First-principles data

- (110)-oriented B1 tantalum monocarbide surface, 9.4-Å-thick slab: optB88-vdW (remark: doubtful: it includes the strain energy of another functional's geometry) surface energy per unit area 3.4 J/m^2 [experiment: TaC (phase not stated): mean surface energy = 1.29 J/m² (1373 K)]
- ordered Sn₀.₇₅Ge₀.₂₅O₂ (space group Cmmm, No. 65): AM05 theoretical largest energy gap near the Fermi level 0.857 eV, theoretical HOMO-LUMO gap 0.857 eV
- BaTeS₂ (space group P-42₁m, No. 113): GGA-PBE E_f -1.1 eV/atom
- MoPt2-type Pt₂V: GGA-PBE E_f -0.6 eV/atom [experiment: formation enthalpy = -111.6 kJ/mol, or -0.3856 eV/atom (direct synthesis calorimetry at 1473 K)]
- 3R-molybdenum diselenide, 2D form, 3 layers thick: HSE06@PBE (remark: doubtful) IP 5.0 eV
- sodium hydrogen difluoride (space group R-3m, No. 166), platinum incorporated on the sodium sublattice (Pt_Na), sublattice concentration 1/8: HSE theoretical largest energy gap near the Fermi level 3.442 eV, theoretical HOMO-LUMO gap 3.442 eV, net spin magnetization integrated over the cell 1 μB, max. atomic spin moment ms 0.873 μB
- Al3GaAs4 (space group Pm-3m): GGA-PBE volume per atom 19 Å³/atom
- (001)-oriented ordered CuGa₀.₅Al₀.₅O₂ surface (space group Pnnm, No. 58), 4.4-Å-thick slab: HSEsol theoretical band gap Eg 2.3 eV [experiment: bulk CuGa0.5Al0.5O2 (alloy, R-3m): band gap = 2.84 eV (optical absorption)]